Simulation summary

Calculations on elemental sulfur (No. 154) with PBE+D3(BJ) yield a calculated E_g (direct) of 2.041 eV.

Calculations on 10H-carborundum (No. 156) (at a pressure of 15 GPa) with DFT-PBE yield a conduction-band effective mass of 0.47 m0. Experimentally, SiC (phase not stated) at ambient pressure has an electron mass of 0.6 m_e (mean value).

Calculations on BAl3Sb4 (No. 25) with PET-MAD-S 1.6 (machine-learned potential) yield a mean atomic volume of 26.2 Å3/atom.

With DFT-r2SCAN, we obtain for perovskite NaWO3 (remark: doubtful) a N(E) within ~0.2 eV of E_F of 0.194 states/eV per atom.

Calculations on Li2SrGeS4 (I-42m) (+1.6% biaxial strain in the (001) plane) with GW (G₀W₀@PBE) yield a calculated E_g (direct) of 3.675 eV. In the lab, unstrained Li2SrGeS4 (I-42m) shows a band gap of 3.75 eV (powder, optical absorption edge).

With PET-OMat-S+D3(BJ) (machine-learned potential), we obtain for ordered In0.5Ga0.5Te (No. 156) an enthalpy of formation of -0.29 eV per atom.

With r²SCANh, we obtain for InGa5As3Bi3 (No. 156) (lattice parameters set to InGa5As3Sb3 values) a calculated E_g (direct) of 0.275 eV.

Calculations on ordered Cd0.25Mg0.75O (No. 8) with DFT-PBE yield a hole conductivity effective mass (directional harmonic mean) of 1.102 m0.

With DFT-PBE, we obtain for Na3LiFe4Se8 (No. 1) an enthalpy of formation of -0.57 eV per atom.

With PET-OMAD-S (machine-learned potential), we obtain for CaCdLi10 (No. 191) a lowest optical phonon frequency at Γ (imaginary shown as negative) of -250.8 cm-1.

With DFT-PBEsol, we obtain for ordered In0.5Ga0.5P (No. 156) ((0001) plane strained biaxially by +1.6%, remaining dimensions unchanged) an E_strained − E_unstrained of 5.884 meV/atom and an average in-plane stress (σ_xx + σ_yy)/2 (tensile > 0) of 2.607 GPa.

With GLLB-SC, we obtain for PbCdS2 (P3m1) (on the lattice of PbCdSe2) (remark: doubtful) a hole conductivity effective mass (directional harmonic mean) of 1.010 m0.